Experiment gives Li3OBr (Pm-3m) a volume of 13.35 Å³/atom (diffraction). We ran r²SCAN on cubic antiperovskite Li₃OBr and found that its atomic volume is 12.3 Å³ per atom.

Experimentally, HgIn (R-3m) has a superconducting temperature of 3.81 K. When intermetallic HgIn (space group R3̄m) is calculated with isotropic Eliashberg theory in r2SCAN, the isotropic Migdal–Eliashberg critical temperature is 4.2 K.

When YBr4O(ClO2) (space group P-1) is calculated with HSE, the theoretical minimum direct band gap is 3.03 eV.

When TaW2Al8 (space group C2/m) is calculated with r²SCAN, the v_F (rms) is 2.28 10⁵ m/s.

When intermetallic RuOsAl₂ (space group Fm3̄m) is calculated with r²SCAN, the width of the transparency window above the lowest plasmon is 0.00 eV, the energy width of the hyperbolic regime is 0.00 eV, the chroma is 44, the lightness L* is 70, the a* (+ red, − green) is 41 and the b* (yellowness/blueness) is 17.

When the magnesium platinum zinc germanide Mg₃Pt₃ZnGe₃ (space group P3m1) is calculated with r²SCAN, the energy width of the hyperbolic regime is 0.17 eV, the chroma is 13, the lightness L* is 71, the a* (+ red, − green) is 13, the b* (yellowness/blueness) is 3 and the lowest plasma energy ħω_p over all polarisations is 1.75 eV.

We ran r²SCAN on the lithium thallium antimonide Li₃Tl₅Sb (space group P6₃/mcm) and found that its solar absorptivity of a planar surface is 28 %, its Q_LSP (−ε′/ε″) at 300 nm is 1.66, its reflectivity R(λ = 300 nm) is 70 %, its daylight transmittance at a film thickness of 10 nm is 20 %, its reflectivity difference ΔR between polarisations at λ = 300 nm is 14 points and its median-to-maximum ratio of the plasma frequencies along the three principal axes is 0.79.

When the strontium zinc silicide SrZnSi (space group P6̄m2) is calculated with r²SCAN, the ρ(300 K) is 51.0 μΩ cm.

We ran HSE on the rubidium lithium chloride RbLiCl₂ (space group Cmcm) and found that its theoretical minimum direct band gap is 6.55 eV.

We ran r²SCAN on the cobalt nickel arsenide CoNiAs₂ (space group Pnnm) and found that its magnetization M is 0.13 Bohr magnetons per atom.

We ran r2SCAN+rVV10 on the sodium tin arsenide NaSn₂As₂ (space group R3̄m) and found that its highest Drude plasma frequency along any direction is 3.06 eV and its plasma frequency spread Δω_p (max − min) is 1.09 eV.

We ran r2SCAN+rVV10 on the lithium silver magnesium iodide LiAgMgI₄ (space group I4̄) and found that its mass per unit volume is 4.31 g/cm^3, its energy relative to competing phases is 36 meV atom⁻¹ and its cohesive energy is 2.73 eV atom⁻¹.

We ran r2SCAN+rVV10 on stannite Cu₂MgSnSe₄ and found that its formation energy is -0.60 eV atom⁻¹.

When CeNi4Si (space group Cmmm) is calculated with GGA-PBEsol, the ρ(300 K) is 21.0 μΩ cm.

When AuBr3 (space group I4/mcm) is calculated with r2SCAN+rVV10, the theoretical band-gap energy is 0.88 eV.

In the lab, LiMgBi (F-43m) shows a band gap of 0.4 eV (antifluorite type). We ran HSE on half-Heusler LiMgBi (space group F-43m) and found that its theoretical band-gap energy is 0.71 eV.